{"compound": "Mn2O3", "space_group": "C2/c", "method": "r²SCAN+U", "E_form [eV atom⁻¹]": -1.98, "experimental value": "Mn2O3 (phase not stated): formation enthalpy = -957.3 kJ/mol (298 K)"}
{"compound": "TlCuF3", "space_group": "I4/mcm", "method": "r²SCAN+rVV10", "atomic volume [Å³ per atom]": 14.0}
{"compound": "Sb1 Se3 Tl3", "space_group": "R3m", "method": "r²SCAN+rVV10", "atomic volume [Å³ per atom]": 30.1}
{"compound": "Ca2 Lu1 Nb1 O6", "space_group": "P2₁/c", "method": "r2SCAN", "E_form [eV atom⁻¹]": -3.40}
{"compound": "Cs1 F6 Ti1 V1", "space_group": "Imma", "system": "transition: Curie", "method": "r²SCAN fit to orders", "Curie-Weiss temperature from energy mapping [K]": 96, "spin-wave bandwidth from exchange constants fitted to magnetic orderings [meV]": 78, "D_sw (energy-mapping method) [meV Å²]": 77}
{"compound": "O3 Rb1 Ta1", "space_group": "R3m", "method": "r²SCAN+rVV10", "magnetic moment [Bohr magnetons per atom]": 0.00}
{"compound": "B2 C1 Ce1", "space_group": "Pmma", "method": "r2SCAN", "atomic volume [Å³ per atom]": 11.8, "experimental value": "B2 C1 Ce1 (R-3m): volume = 11.85 Å³/atom (diffraction)"}
{"compound": "B1 Be1 Ta1", "space_group": "P6̄m2", "method": "PBE", "atomic volume [Å³ per atom]": 10.0}
{"compound": "YbBi2Te4", "space_group": "R-3m", "method": "r²SCAN+rVV10", "atomic volume [Å³ per atom]": 34.1}
{"compound": "Cd1 Ge1 Na2 Se4", "space_group": "I4̄2m", "method": "r²SCAN+rVV10", "calculated E_gap [eV]": 1.23}
{"compound": "Al3 Co1 O6", "space_group": "R3̄", "method": "r²SCAN+U", "calculated E_gap [eV]": 3.46}
{"compound": "In4Se3", "space_group": "R-3m", "method": "r2SCAN", "atomic volume [Å³ per atom]": 31.0}
{"compound": "Ag1 Bi2 Br3 O2", "space_group": "I4/mmm", "method": "r²SCANh", "calculated E_gap [eV]": 0.47}
{"compound": "Tl2Ag2SnTe4", "space_group": "P2/c", "method": "r²SCAN+rVV10", "atomic volume [Å³ per atom]": 31.7}
{"compound": "Cd1 La2 Mn1 O6", "space_group": "P2₁/c", "method": "PBE", "E_form [eV atom⁻¹]": -2.47}
{"compound": "I1 Se1 Ti1", "space_group": "P3m1", "system": "double counting: following, kelvin: 600", "method": "PBEsol+DMFT at 600 K, paramagnetic", "DMFT bandgap E_g in the PM phase [eV]": 0.0, "DMFT mass renormalization": 1.8, "DMFT electronic specific heat coefficient per formula unit [mJ/(mol K²)]": 31.2, "DMFT long-time local moment along one axis in the paramagnetic state, maximum over sites [μB]": 0.7, "max. local √⟨m_z²⟩ (DMFT) [μB]": 1.58}
{"compound": "I2 K3 O2 Sc1", "space_group": "P1̄", "method": "r2SCAN", "magnetic moment [Bohr magnetons per atom]": 0.00}
{"compound": "Mg1 Mn1 Te3 V1", "space_group": "P6̄m2", "method": "PBEsol+DMFT at 600 K", "share of the density of states projected onto magnetic ions at the poorer edge of that gap [%]": 43}
{"compound": "As12 Ba1 Rh4", "space_group": "Im3̄", "method": "r2SCAN", "atomic volume [Å³ per atom]": 18.9}
{"compound": "B6 Eu1 Re2", "space_group": "Immm", "method": "r2SCAN", "E_form [eV atom⁻¹]": -0.40}
{"compound": "Fe1 Pd2 Pt1", "space_group": "P4/mmm", "method": "r2SCAN", "largest local moment [μB]": 3.56, "saturation magnetization [T]": 0.92, "magnitude of the spin polarization at the Fermi level [%]": 41, "magnetic energy difference ΔE = E_other − E_FM (lowest-energy other order) [meV per magnetic atom]": 28}
{"compound": "H4 O11 U3", "space_group": "P1", "method": "r²SCAN+rVV10", "calculated minimum direct band gap [eV]": 2.46}
{"compound": "Mn1 Mo2 O4", "space_group": "Cmcm", "method": "r²SCAN+U", "largest local moment [μB]": 4.19, "saturation magnetization [T]": 0.00, "magnetic energy difference ΔE = E_other − E_FM (lowest-energy other order) [meV per magnetic atom]": -185}
{"compound": "Lu1 Mo2 O8 Tl1", "space_group": "P3̄m1", "method": "r2SCAN", "E_form [eV atom⁻¹]": -2.41}